DFT results

Crystal  Symmetry  Case  Functional  Remark  Result  expt.
MgS  P63mc  -  r²SCAN  -  harmonic mean of the directional hole effective masses 0.824 m0  -
Ni2TaSi  P4mm  -  GGA-PBE  -  ρ_calc 10.52 g/cm^3; nearest-neighbor distance averaged over all atoms 2.462 Å; lattice parameter a 2.900 Å; c-axis length 6.128 Å; mean distance d_avg of the 10 nearest atoms from the Ta site 2.740 Å  -
TiWO5  Pm  at 5 GPa  r²SCAN  -  cell volume per atom 11.6 Å^3/atom  -
MgHfTa2O8  C2  -  SevenNet-l3i5 (machine-learned potential)  -  ΔH_f -2.97 eV per atom  -
PtNi3Si4  Cmmm  -  LAK  -  theoretical E_gap 0.00 eV  -
Si2CGe  I-42d  -  DFT-LDA  -  harmonic mean of the directional hole effective masses 0.795 m0  -
wolframite-type MgWO4  P2/c  -  PBE0@PBE  -  theoretical min. direct gap 5.921 eV  band gap 4.06 eV (wolframite, monoclinic)
ordered Mg0.875Hg0.125Se0.75Te0.25  Amm2  -  GGA-PBEsol  -  lattice parameter a 4.317 Å; b-axis lattice constant 17.26 Å; c-axis length 12.08 Å; ρ_calc 4.058 g/cm^3; nearest-neighbor distance averaged over all atoms 2.602 Å  -
FePt3B4  Pm  -  GGA-PBEsol  -  cell volume per atom 9.9 Å^3/atom  -
Al3NAs2  I-4m2  -  PW91  -  theoretical E_gap 0.22 eV  -
ordered Ga0.4Al0.6As0.8P0.2  R3m  -  GFN1-xTB (tight binding)  -  G_VRH 30.56 GPa; Young's modulus E in the Hill approximation 79.05 GPa; elastic stiffness constant C11 111.6 GPa; elastic stiffness constant C12 44.12 GPa; elastic stiffness constant C13 36.23 GPa; elastic stiffness constant C33 117.4 GPa  -
PbMgSSe  Pm  -  HSEsol  -  theoretical E_gap 0.31 eV  -
Sr2HfNbO6  P4/mmm  -  WC  -  average DOS within approximately ±0.2 eV of the Fermi level 0.238 states/eV per atom  -
NiZrO3  R3c  -  GGA-PBEsol  -  cell volume per atom 11.0 Å^3/atom  -
P2SeS2  -  ultrathin sheet, on the lattice of As2SeS2  HSE  -  VBM depth below vacuum 6.57 eV  -
ordered Ga0.5Al0.5P0.5As0.5  R3m  -0.5% biaxial strain in the (11-20) plane  GGA-PBEsol  doubtful  mean electronic dielectric constant ε_∞ 10.45; directionally averaged long-wavelength refractive index 3.232  -
hafnium silicon telluride  -  ultrathin sheet, +0.5% biaxial strain in its plane  optB88-vdW  -  lowest zone-centre optic mode frequency (negative when imaginary) 40.49 cm⁻¹  -
ordered Ge0.5Sn0.25Si0.25O2  Pmmm  -  GGA-PBEsol  -  ΔH_f -1.92 eV per atom  -
Y2Sc3N5  C2/m  +3% uniaxial strain along [100], other dimensions held  GGA-PBEsol  -  elastic strain energy 12.27 meV/atom; uniaxial stress (tension positive) 10.79 GPa  -
yttrium orthochromite  Pnma  +3.6% shear strain between [100] and [001]  HSE  not the ground state  theoretical E_gap 3.85 eV  -
titanium monosilicide  Cmmm  +1% biaxial strain in the (010) plane  GGA-PBE  -  cell volume per atom 14.8 Å^3/atom  -
defect chalcopyrite mercury selenogallate  I-4  +1.5% uniaxial strain along [001]  GGA-PBEsol  -  theoretical E_gap 0.90 eV  unstrained HgGa2Se4 (defect chalcopyrite, I-4): band gap 1.95 eV (298 K)
GaAlO3  R3  -  GGA-PBEsol  -  ρ_calc 5.258 g/cm^3; nearest-neighbor distance averaged over all atoms 1.887 Å; lattice parameter a 4.890 Å; c-axis length 26.48 Å  -
WMo3S8  Imm2  +2.4% biaxial strain in the (010) plane, other dimensions held  GFN1-xTB (tight binding)  doubtful: it relaxed to a cell whose proportions differ from the given one's by over 8%  harmonic mean of the directional hole effective masses 0.902 m0; elastic strain energy 12.33 meV/atom; mean in-plane normal stress in the tension-positive convention 4.474 GPa  -